cubic antiperovskite Mg3SbN was studied in DFT-HSE06, where its calculated E_g (direct) equals 1.56 eV and its calculated band gap including spin-orbit coupling equals 1.25 eV. In experiments on Mg3SbN (Pm-3m), the smallest direct gap is 1.3 eV (film, 295 K, optical absorption onset).

Within r2SCAN+rVV10, Cs2MgTe2 (space group P-4m2, #115) is found to have a volumetric mass density of 4.45 g/cc, an energy above the convex hull of competing phases of 144 meV atom⁻¹ and a cohesive energy of 2.82 eV/atom.

Within r2SCAN+rVV10, CaSc2SiSe6 (space group P-1, #2) is found to have a net magnetic moment μ of 0.0 μ_B/atom.

Within r2SCAN+U, Y2Ni2O5 (space group I4/mmm, #139) is found to have a volume of 13 Å³/atom.

CrSe (space group I4/mmm) was studied in DFT-HSE06, where its heat of formation equals -0.7 eV/atom.

Within DFT-r2SCAN, Cu2RhTiO6 (space group P2_1, #4) is found to have a heat of formation of -1.5 eV/atom.

Within DFT-r2SCAN, ordered In0.5Ga1.5O3 (space group P2_1/c, #14) is found to have a net magnetic moment μ of 0.0 μ_B/atom.

SrZnNiO3 (space group C2/m, #12) was studied in r2SCAN+U, where its volumetric mass density equals 5.93 g/cc and its energy above the convex hull of competing phases equals 60 meV atom⁻¹.

Within DFT-r2SCAN, Zn4MoN4 (space group P-42_1m, #113) is found to have a volume of 12 Å³/atom.

NiGeRuO5 (space group P-1, #2) was studied in r2SCAN+U, where its heat of formation equals -1.5 eV/atom.

Within DFT-r2SCAN, MnPd5Pt3 (space group P31m, #157) is found to have a largest local moment of 4.17 μB, a magnetization of 0.52 T, a spin polarization ratio at the Fermi energy (absolute value) of 2 % and an energy of the lowest non-ferromagnetic order relative to the ferromagnetic state of 24 meV per magnetic atom.

SrCuZnF7 (space group P-1, #2) was studied in DFT-r2SCAN, where its volumetric mass density equals 4.81 g/cc, its energy above the convex hull of competing phases equals -15 meV atom⁻¹ and its cohesive energy equals 4.06 eV/atom.